DFT results

FeSi-type RuSi in P2$_1$3 | r²SCAN | volume 13.0 Å³/atom
Zr$_2$VAl$_3$ in P6$_3$/mmc | r²SCAN | volume 17.9 Å³/atom
LiMg26Se27 in Fm-3m | B3LYP | volume 21.1 Å³/atom
ζ-Ta$_4$C$_3$ | r²SCAN | volume 12.3 Å³/atom
Rh$_2$Pd$_{13}$ in P$\bar{3}$m1 | PBEsol | volume 14.4 Å³/atom
GaZr4N3 in P63/mmc | r2SCAN+rVV10 | volume 14.0 Å³/atom
MgHg$_4$Te$_5$ in I$\bar{4}$m2 | r2SCAN+rVV10 | volume 34.5 Å³/atom
Ca$_3$Mg$_4$Au$_4$ in Immm | r²SCAN | volume 22.9 Å³/atom
La3Si4 in Immm | r²SCAN | volume 24.0 Å³/atom
rhombohedral BaTiO$_3$ | HSE06 | volume 12.9 Å³/atom [expt.: volume = 12.83 Å³/atom (diffraction)]
GaSn3Bi in P21/m | r2SCAN+rVV10 | volume 27.1 Å³/atom
CeCoSb$_2$ in P4/nmm | r²SCAN | volume 23.4 Å³/atom
KSrVO$_4$ in Pnma | r2SCAN+rVV10 | volume 15.1 Å³/atom [expt.: volume = 15.30 Å³/atom (diffraction)]
Zr$_3$GeO in Cmcm | r2SCAN+rVV10 | volume 16.6 Å³/atom
Ca$_3$Zn$_2$Ga in C2/c | r²SCAN | volume 26.0 Å³/atom
La$_4$PdSi$_3$ in Pmm2 | r²SCAN | volume 26.1 Å³/atom